According to DFT-HSE06, the (100) surface of ScRu4Sn3 (I4/mmm) (4.5 Å film) has a calculated energy gap of 0.00 eV.
According to DFT-r2SCAN, a (101)-oriented surface of RuCo4Si5 (#123) (11.1 Å slab) has a calculated energy gap of 0.00 eV.
Measurements on Al0.8In0.2N (alloy, P63mc) find a band gap of 4.24 eV (film, along c, 300 K, spectroscopic ellipsometry). According to revPBE0, InAl4N5 (I4/m) has a calculated energy gap of 5.64 eV.
According to PBE0, Ag2CdHg3Al2S8 (#5) has a calculated energy gap of 2.23 eV.
At the optB88-vdW level, a (010)-oriented surface of Cu2HfS3 (#11) (7.3 Å slab) shows a calculated energy gap of 1.35 eV.
At the rVV10 level, Li2IrI5Br (#8) shows a calculated energy gap of 0.00 eV.
At the sX-LDA level, the (11-20) surface of Be2Zn3Se5 (R3m) (5.8 Å film) shows a calculated energy gap of 2.68 eV.
At the DFT-r2SCAN level, the (010) surface of HfZr4CN4 (Imm2) (6.8 Å film) shows a calculated energy gap of 0.00 eV.
According to DFT-PBEsol, a (010)-oriented surface of Nb2W2Mo (#42) (9.0 Å slab) has a calculated energy gap of 0.00 eV.
At the DFT-r2SCAN level, a (100)-oriented surface of LaCuAlSi2 (#119) (4.1 Å slab) shows a calculated energy gap of 0.00 eV.
At the HISS level, a (010)-oriented surface of In4GaP4As (#44) (4.1 Å slab) shows a calculated energy gap of 2.31 eV.
At the sX-LDA level, the (110) surface of Pb2Sn2SSe3 (P4mm) (9.0 Å film) shows a calculated energy gap of 0.67 eV.